DFT results

With PBEsol, we obtain for MgSr (Pm3̄m) a mean atomic volume of 35.3 Å^3/atom.

Calculations on Bi₂O₆PbSn (R3) with MACE-MPA-0 (machine-learned potential) yield a mean atomic volume of 16.4 Å^3/atom.

With PBEsol, we obtain for LaRu₃Si₂ (P6/mmm) a mean atomic volume of 16.4 Å^3/atom. Experiment gives LaRu3Si2 (P63/m) a volume of 16.55 Å³/atom (diffraction).

Calculations on K2AgTlF6 (Fm-3m) with PET-OMat-S+D3(BJ) (machine-learned potential) yield a mean atomic volume of 18.5 Å^3/atom.

With r2SCAN, we obtain for ordered Ge₀.₇₅Si₀.₂₅O₂ (C2/m) (uniaxial strain ε = -1% along [001]) a mean atomic volume of 8.9 Å^3/atom.

With AM05, we obtain for BiZn₃ (I4/mmm) a mean atomic volume of 18.7 Å^3/atom.

With SevenNet-0+D3(BJ) (machine-learned potential), we obtain for ordered Hf₀.₅Zr₀.₅I₄ (P2) a mean atomic volume of 38.3 Å^3/atom.

Calculations on argutite (germanium oxide) (+2% (100) biaxial strain) with rigid-ion Morse (force field) yield a mean atomic volume of 9.6 Å^3/atom. When unstrained GeO2 (P42/mnm) is measured, the volume is 9.26 Å³/atom (diffraction).

Calculations on C₂Re₅ScSn₂ (I4/mmm) with PBEsol yield a mean atomic volume of 14.5 Å^3/atom.

With PBEsol, we obtain for O₅SbTa (P2/m) (+1.2% (001) biaxial strain) a mean atomic volume of 12.5 Å^3/atom.

With revPBE, we obtain for CrSb₅Zr₁₀ (I422) (uniaxial strain ε = +2% along [110]) a mean atomic volume of 22.5 Å^3/atom.

With SevenNet-l3i5 (machine-learned potential), we obtain for GaTaCGe (R3m) a mean atomic volume of 17.2 Å^3/atom.

Calculations on Bi₃O₁₄PSi₂ (P1) with PBEsol yield a mean atomic volume of 12.9 Å^3/atom.

Calculations on anti-Ruddlesden-Popper Ba₄OSb₂ (I4/mmm) with LDA yield a mean atomic volume of 34.0 Å^3/atom. When it is measured, the volume is 33.55 Å³/atom (diffraction).

Calculations on ordered Cd₀.₈Hg₀.₂Te (I4̄) with PBE yield a mean atomic volume of 36.9 Å^3/atom.

With PBEsol, we obtain for B1 sodium hydride (+0.5% (001) biaxial strain) a mean atomic volume of 13.9 Å^3/atom. Experiment gives unstrained NaH (Fm-3m) a volume of 14.53 Å³/atom (diffraction).

With MS2, we obtain for beta′-AuZn a mean atomic volume of 15.3 Å^3/atom. As measured, AuZn (Pm-3m) has a volume of 15.58 Å³/atom (diffraction).

With PET-OMAD-S (machine-learned potential), we obtain for Ba3HfZr2O9 (Cmmm) (+3% biaxial strain in the (001) plane) a mean atomic volume of 15.2 Å^3/atom.

Calculations on AsBiCa₄ (I4mm) (0.5 GPa) with PBE yield a mean atomic volume of 30.8 Å^3/atom.

Calculations on Ge₄NbTi (F222) with r2SCAN yield a mean atomic volume of 16.0 Å^3/atom.

With PBE, we obtain for LaNaO₆Zr₂ (P4/mmm) (12 GPa) a mean atomic volume of 13.2 Å^3/atom.

With LAK, we obtain for skutterudite cobalt triantimonide a mean atomic volume of 24.6 Å^3/atom. In the lab, CoSb3 (Im-3) shows a volume of 23.69 Å³/atom (diffraction).

Calculations on ordered Ge₀.₃Si₀.₇ (Cm) with PET-MAD-S 1.6 (machine-learned potential) yield a mean atomic volume of 20.9 Å^3/atom.

Calculations on Mo₃ReS₆Se₂ (P3m1) (+4.5% (0001) biaxial strain) with rev-vdW-DF2 yield a mean atomic volume of 19.5 Å^3/atom.

With rigid-ion Morse (force field), we obtain for MgZnO2 (P3m1) (+2.4% biaxial strain in the (0001) plane) a mean atomic volume of 11.8 Å^3/atom.

With PBEsol, we obtain for Fe₃Ni₂ (P4/mmm) (-1% (001) biaxial strain) a mean atomic volume of 10.7 Å^3/atom.

Calculations on NbO₅Ta (P2/m) with PBEsol yield a mean atomic volume of 13.7 Å^3/atom.

With PET-OMat-S (machine-learned potential), we obtain for AgLiNd₂P₄ (P4̄m2) a mean atomic volume of 19.4 Å^3/atom.

With GFN1-xTB (tight binding), we obtain for ordered AlP₀.₇₅As₀.₂₅ (Pm) a mean atomic volume of 21.4 Å^3/atom.

With LDA, we obtain for zinc-blende GaBi (F-43m) a mean atomic volume of 30.5 Å^3/atom.

Calculations on Ge₂NiPt (P2₁/m) (-0.5% (001) biaxial strain) with PET-OMat-S (machine-learned potential) yield a mean atomic volume of 15.3 Å^3/atom.

With PBE+D3(BJ), we obtain for CdO₂Sn (P2₁/m) a mean atomic volume of 17.2 Å^3/atom.